When SrMgS2O8 (space group P-3m1) is calculated with MS-B86bl, the volume is 13.8 Å³/atom.
When CsRbNa$_{2}$BrCl$_{3}$ (space group Cm, #8) is calculated with hybrid DFT (HSE06), the volume is 33.0 Å³/atom.
When Nb$_{6}$VPt (space group Pm$\bar{3}$, #200) is calculated with hybrid DFT (HSE06), the formation energy from the elements is -0.26 eV atom⁻¹.
When ordered NaBr$_{0.5}$Cl$_{0.5}$ (space group P4/mmm, #123) (1/1 superlattice) is calculated with PET-OMAD-S+D3(BJ) (machine-learned potential), the volume is 22.8 Å³/atom.
When GaBr$_{2}$I (space group C2/m, #12) (at 4 gigapascals) is calculated with PET-OMAD-S+D3(BJ) (machine-learned potential) (remark: without LO-TO splitting), the highest-frequency Γ mode without LO–TO splitting is 321 cm-1.
We ran M06-SX on CdZn$_{3}$Se$_{2}$Te$_{2}$ (space group P3m1, #156) and found that its calculated smallest direct gap is 0.934 eV.
When Hg2Zn3S2Te3 (space group Imm2) is calculated with DFT (PBEsol), the formation energy from the elements is -0.36 eV atom⁻¹.
When Y3AgO6 (space group P2/m) is calculated with MACE-MPA-0 (machine-learned potential), the formation energy from the elements is -2.78 eV atom⁻¹.
When Mg2SiO4 (space group Fd-3m) (-3% uniaxial strain along [111]) is calculated with DFT-LDA, the volume is 9.0 Å³/atom. Measurements on unstrained Mg2SiO4 (Fd-3m) find a volume of 9.36 Å³/atom (diffraction).
When HfZrGeP (space group R3m) is calculated with DFT (PBEsol), the elastic stiffness constant C$_{13}$ is 123.2 GPa, the elastic stiffness constant C$_{33}$ is 187.8 GPa, the elastic stiffness constant C$_{44}$ is 105.9 GPa, the direction-averaged Drude plasma frequency is 3.846 eV, the basal-plane Drude plasma energy ħω_p is 3.508 eV and the free-carrier plasma energy in the c direction is 4.445 eV.
When YAgSn$_{2}$S$_{4}$ (space group P2/m, #10) is calculated with r2SCAN+rVV10+SOC, the volume is 22.8 Å³/atom.
When Ti$_{2}$GeO$_{6}$ (space group P$\bar{3}$1m, #162) is calculated with HSE06+BSE, the lowest direct exciton binding energy is 0.372 eV and the refractive index at λ = 589 nm from the Bethe–Salpeter equation is 2.586.